Computed values

| Compound | Symmetry | Theory | Result | experiment |
|---|---|---|---|---|
| PbCl2 | No. 186 | r2SCAN+rVV10 | net magnetic moment μ 0.00 Bohr magnetons per atom | - |
| monoclinic VLiO3 | - | hybrid DFT (HSE06) | theoretical Eg (direct) 4.78 eV | band gap 3.1 eV (powder, 295 K, diffuse reflectance) |
| Be2SiO4 | No. 148 | hybrid DFT (HSE06) | V/N 8.8 Å³ per atom | volume 8.82 Å³/atom (diffraction) |
| spinel Mn2CoO4 | - | DFT-PBE | ρ_calc 5.19 g cm⁻³; E_compound − E_competing phases 30 meV per atom; energy of cohesion 5.03 eV atom⁻¹; DOS at EF 0.26 per eV per atom | - |
| AlCr4GeC2 | No. 187 | DFT (r2SCAN) | maximum on-site magnetic moment 1.89 μ_B; absolute spin polarisation at the Fermi level 39 % | - |
| K2TlAc3Se6 | C2/m | HSE06 under pressure (with r2SCAN+rVV10's cells and pressures) | dE_g/d ln V of the lowest direct gap (HSE06) 4.48 eV | - |
| Sn3PO4F3 | No. 146 | DFT-PBE | net magnetic moment μ 0.00 Bohr magnetons per atom | - |
| InCuRb2Br6 | No. 146 | HSEsol | formation energy -1.25 eV atom⁻¹ | - |